Q: What does mBEEF give for zinc-blende beryllium monosulfide?
A: The calculated widest gap near the Fermi level is 3.935 eV and the calculated gap between filled and empty levels is 3.935 eV.
Experiment gives it a band gap of 5.5 eV.

Q: What does HSE give for Sn_P in monoclinic BaThP2O8 in C2/c, monoclinic (substituted fraction x = 1/8)?
A: The calculated widest gap near the Fermi level is 3.653 eV, the calculated gap between filled and empty levels is 2.364 eV, the net spin moment of the cell is 1 μB and the largest spin moment on one atom is 0.827 μB.

Q: What does GGA-PBEsol give for Te_Se (site 2 of 3) in monoclinic BaSrGeSe4 in P21/m, monoclinic (substituted fraction x = 1/16)?
A: The calculated widest gap near the Fermi level is 1.292 eV and the calculated gap between filled and empty levels is 1.292 eV.

Q: What does HSE give for neutral Be_i in tetragonal BeCdSe2 in P-4m2, tetragonal (cell size N_atoms = 32)?
A: The calculated widest gap near the Fermi level is 1.497 eV and the calculated gap between filled and empty levels is 1.497 eV.

Q: What does HSE give for Zn substituting for In in LiInP2O7 in P21 (1 in 4)?
A: The calculated widest gap near the Fermi level is 5.606 eV, the calculated gap between filled and empty levels is 0.236 eV, the net spin moment of the cell is 1 μB and the largest spin moment on one atom is 0.272 μB.

Task: estimate the HSE result for Pd_Al in double perovskite strontium aluminum tantalate (substituted fraction x = 1/4).
Answer: calculated widest gap near the Fermi level 1.590 eV, calculated gap between filled and empty levels 0.000 eV, net spin moment of the cell 1 μB and largest spin moment on one atom 0.760 μB

Q: What does HSE give for NaAgC2 in P4/mmm?
A: The calculated widest gap near the Fermi level is 1.923 eV and the calculated gap between filled and empty levels is 1.923 eV.

Q: What does HSE give for triclinic Na2Ba2UO2S4 in P-1, triclinic?
A: The calculated widest gap near the Fermi level is 2.595 eV and the calculated gap between filled and empty levels is 2.595 eV.

Q: What does GGA-PBEsol give for F_Cl in triclinic LuWO4Cl in P-1, triclinic (substituted fraction x = 1/4)?
A: The calculated widest gap near the Fermi level is 3.397 eV and the calculated gap between filled and empty levels is 3.397 eV.

Q: What does HSE give for Ca_Mg in monoclinic Mg2MnO3 in C2/m, monoclinic (substituted fraction x = 1/8)?
A: The calculated widest gap near the Fermi level is 3.613 eV, the calculated gap between filled and empty levels is 3.613 eV, the net spin moment of the cell is 0.000 μB and the largest spin moment on one atom is 4.424 μB.

Q: What does r2SCAN+rVV10 give for a neutral Co-on-P antisite in CoPSe in P213 (48-atom cell)?
A: The calculated widest gap near the Fermi level is 0.930 eV and the calculated gap between filled and empty levels is 0.930 eV.

Task: estimate the r²SCAN result for Ir_P (site 1 of 5) in monoclinic beryllium diphosphide in C2/c, monoclinic (substituted fraction x = 1/16).
Answer: calculated widest gap near the Fermi level 0.873 eV and calculated gap between filled and empty levels 0.873 eV

Q: What does HSE give for Ta_Y (site 4 of 4) in rhombohedral Ba3Y4O9 in R3, rhombohedral (8.33% Ta-doped)?
A: The calculated widest gap near the Fermi level is 3.795 eV, the calculated gap between filled and empty levels is 0.901 eV, the net spin moment of the cell is 2 μB and the largest spin moment on one atom is 0.065 μB.
In the lab, undoped Ba3Y4O9 (R3) shows a band gap of 5.59 eV (powder, diffuse reflectance).

Q: What does HSE give for neutral v_Sb in rhombohedral Cs2K2ZnSb2 in R-3m, rhombohedral (cell size N_atoms = 28)?
A: The calculated widest gap near the Fermi level is 0.783 eV, the net spin moment of the cell is 1 μB and the largest spin moment on one atom is 0.078 μB.

Q: What does TASK give for Hf_Zr in tetragonal ZrMoO4 in I41/amd, tetragonal (substituted fraction x = 1/4)?
A: The calculated widest gap near the Fermi level is 1.769 eV and the calculated gap between filled and empty levels is 1.769 eV.

Q: What does HSE give for orthorhombic Mg5Zn3O8 in F222, orthorhombic?
A: The calculated widest gap near the Fermi level is 4.549 eV and the calculated gap between filled and empty levels is 4.549 eV.

Task: estimate the r²SCAN result for cubic NaRaIrH6 in F-43m, cubic.
Answer: calculated widest gap near the Fermi level 3.553 eV and calculated gap between filled and empty levels 3.553 eV

Q: What does B3LYP give for a neutral Cl-on-Ga antisite in GaCl in C2/m (32-atom cell) (remark: doubtful)?
A: The calculated widest gap near the Fermi level is 0.523 eV and the net spin moment of the cell is 0.000 μB.

Task: estimate the WC result for trigonal silver thioaluminate in P3m1, trigonal.
Answer: calculated widest gap near the Fermi level 1.762 eV and calculated gap between filled and empty levels 1.762 eV
Experimentally, AgAlS2 (I-42d) has a band gap of 3.13 eV (single crystal, room-temperature gap).

Task: estimate the GGA-PBEsol result for neutral v_F (site 4 of 4) in tetragonal KSb4F13 in I-4, tetragonal (cell size N_atoms = 36) (remark: doubtful).
Answer: calculated widest gap near the Fermi level 2.278 eV

Q: What does DD-RSH-CAM give for neutral Sr_Cs (14-fold site) in tetragonal Cs2Sr2AsSb in P4mm, tetragonal (cell size N_atoms = 24) (remark: doubtful)?
A: The calculated widest gap near the Fermi level is 0.971 eV and the net spin moment of the cell is 1 μB.

Task: estimate the r²SCAN result for Cd substituting for Al in Al2B5N7 in Cm (1 in 6).
Answer: calculated widest gap near the Fermi level 2.318 eV and calculated gap between filled and empty levels 0.288 eV

Task: estimate the HSE result for a neutral Te-on-Zn antisite (site 2 of 4) in Cd2Zn2Se3Te in Pm (32-atom cell).
Answer: calculated widest gap near the Fermi level 0.812 eV and calculated gap between filled and empty levels 0.812 eV

Task: estimate the HSE result for neutral v_P (4-fold site) in orthorhombic K2P3 in Fmmm, orthorhombic (cell size N_atoms = 30).
Answer: calculated widest gap near the Fermi level 0.729 eV, calculated gap between filled and empty levels 0.729 eV, net spin moment of the cell 1 μB and largest spin moment on one atom 0.150 μB